DFT results

At the r2SCAN level, HfTi2SiO8 [Pmmn, no. 59] shows an onset of strong absorption (10 per μm) of 3.195 eV, a reflectance at 589 nm of 18.83 %, a refractive index at 589 nm of 2.534, an extinction coefficient at 589 nm of 0.000, a refractive index at 193 nm of 2.300 and an extinction coefficient at 193 nm of 0.917.

According to r²SCAN+D3(BJ), TiSe2 [R-3m] (at 4 GPa) has a volume of 21.7 Å³/atom. Experimentally, TiSe2 (P-3m1) at ambient pressure has a volume of 21.80 Å³/atom (diffraction).

According to LDA, ordered SrSe0.25Te0.75 [Cmmm, no. 65] has a volume of 33.2 Å³/atom.

At the PBEsol level, CoPtNi2Cu4 [I4mm, no. 107] shows a density of 11.28 g/cm³, a mean distance to the nearest neighbour of 2.499 Å, a lattice constant a of 3.576 Å, a lattice constant c of 14.40 Å and a mean distance from the Cu site to its first shell of neighbours of 2.643 Å.

At the r2SCAN level, Co3Ga2Al [I4/mmm, no. 139] (ordered, space group I4/mmm, 56% unlike pairs) shows a formation energy of -0.32 eV/atom.

At the r²SCAN+SOC level, TaTi3Si4C8 [R3m, no. 160] (under 8 GPa pressure) shows a density of states within about 0.4 eV of the Fermi level of 0.161 states/eV per atom.

At the r²SCAN+D3(BJ) level, Zr3SnSe6Te2 [P1, no. 1] (under 3 GPa pressure) shows a lattice constant a of 6.612 Å, a lattice constant b of 7.622 Å, a lattice constant c of 7.535 Å, a density of 6.018 g/cm³, a mean distance to the nearest neighbour of 2.678 Å and a shortest distance from Se to its first shell of neighbours of 2.605 Å.

According to r2SCAN, Ag3AsS4 [I-42m, no. 121] (remark: doubtful) has a hole mass (harmonic mean over directions) of 0.915 m_e.